Formula	Symmetry	Case	measured	Theory	Remark	Result
As2 Ge1 Sr2	#14	-	-	r2SCAN+rVV10	-	calculated least direct gap 1.04 eV
B2 Ni4 Sc1	#65	-	-	r2SCAN	-	volume 10 Å³/atom
NaLi3Zn2O4	C2	-	-	r2SCAN	-	volume 11 Å³/atom
Al1 Cl8 Re1	#63	-	-	r2SCAN+rVV10	the magnetic order is undecided	magnetic moment 0.2 μB/atom
Co1 K3 O4	#51	-	-	r2SCAN+U	-	volume 19 Å³/atom
K2LiTlCl6	Fm-3m	-	-	r2SCAN+rVV10	-	magnetic moment 0.0 μB/atom
Cl1 S1 Sb1	#62	-	-	r2SCAN+rVV10	-	magnetic moment 0.0 μB/atom
ZnNi3Fe2O8	Imm2	-	-	r2SCAN	-	magnetic moment 0.7 μB/atom
CuFeS2	I-42d	-	band gap = 0.53 eV	r2SCAN+rVV10	-	calculated band gap 0.5 eV
NaZn2InSe4	R-3m	-	-	r2SCAN+rVV10	-	calculated band gap 1.7 eV
YbBi2O4I	P4/mmm	-	saturation moment per atom = 0.225 μB (tetragonal P4/mmm, powder, in a saturating field, 0.4 K, isothermal magnetization up to 70 kOe)	r2SCAN	-	largest atomic moment 0.90 μB; magnetisation 0.00 T; lead of parallel spins over the best other order -3 meV per magnetic atom
H2 Sr1	#194	-	H2 Sr1 (Pnma): volume = 14.93 Å³/atom (293 K, diffraction)	HSEsol	-	volume 13 Å³/atom
Mn1 O6 Pa2	#15	-	-	r2SCAN	-	volume 13 Å³/atom
(110)-oriented B2 ScIr surface	-	-	-	r2SCAN	-	work function 4.2 eV
Hg1 Rb2 Sn1 Te4	#121	-	volume = 35.31 Å³/atom (100 K, diffraction)	PBE	-	volume 39 Å³/atom
Lu1 Mn2 Si2	#139	-	-	PBE	-	formation energy -0.6 eV/atom
BiGaO3	R3c	-	-	r2SCAN+rVV10	-	calculated least direct gap 3.73 eV
Ba1 O3 Os1	#166	-	-	PBE	-	density 8.72 g/cm³; cohesive energy 5.66 eV/atom; states at Fermi level 0.36 per eV per atom
F6 Hg2 O1 Zn2	#227	-	-	G0W0 from r2SCAN (with r2SCAN's spin-orbit coupling added)	-	calculated least direct gap by G0W0 with spin-orbit coupling 3.13 eV; calculated excess of the least direct gap over the band gap by G0W0 with spin-orbit coupling 0.00 eV
Cu1 Ni4 O5	#87	-	-	r2SCAN	-	magnetic moment 0.0 μB/atom
C1 O2	#64	-	-	PBE0	-	magnetic moment 0.0 μB/atom
Na1 O6 Re1 Sr2	#14	-	-	GW (G0W0 from r2SCAN)	-	calculated band gap 4.2 eV
GdPt2Pb	P63/mmc	-	-	r2SCAN	-	density 14.67 g/cm³; energy above competing phases 46 meV/atom; cohesive energy 5.37 eV/atom; states at Fermi level 0.49 per eV per atom
As1 F9 S2	#4	-	-	r2SCAN+D4	-	density 2.80 g/cm³; energy above competing phases 81 meV/atom
Br4 Cs2 Pd1	#123	-	-	r2SCAN+rVV10, harmonic	-	lowest optical phonon at Γ (negative if imaginary) by r2SCAN 55 cm⁻¹; highest phonon at Γ without the LO shift by r2SCAN 242 cm⁻¹; lowest phonon among the waves that double the cell (negative if imaginary) by r2SCAN 9 cm⁻¹; most imaginary phonon (negative, or 0 if there is none) by r2SCAN 0 cm⁻¹; top of the phonon spectrum by r2SCAN 247 cm⁻¹; mean phonon frequency by r2SCAN 96 cm⁻¹
Na2 Pb3 Se5	#12	-	-	r2SCAN	-	formation energy -0.8 eV/atom
Cr1 Ge1 O4	#31	-	-	r2SCAN+U	-	density 5.55 g/cm³; energy above competing phases 8 meV/atom; states at Fermi level 0.06 per eV per atom
Fe1 Li3 Ni3 O8	#12	-	-	r2SCAN+U	-	formation energy -1.5 eV/atom
Ti4NbAl3	I4/mmm	no spin	-	r2SCAN	-	density 4.62 g/cm³; cohesive energy 4.86 eV/atom; states at Fermi level 0.40 per eV per atom
Ti6Mn7H3	R32	-	-	r2SCAN	the magnetic order is undecided	largest atomic moment 3.01 μB; magnetisation 0.00 T; size of the spin polarisation at Fermi level 0.0 %
B5 Ir3 Na2	#5	-	-	PBE	-	density 8.00 g/cm³; energy above competing phases 15 meV/atom; cohesive energy 5.74 eV/atom; states at Fermi level 0.18 per eV per atom
B12 Bi1	#166	no spin	-	r2SCAN+rVV10	-	shear modulus 62 GPa; Young's modulus 143 GPa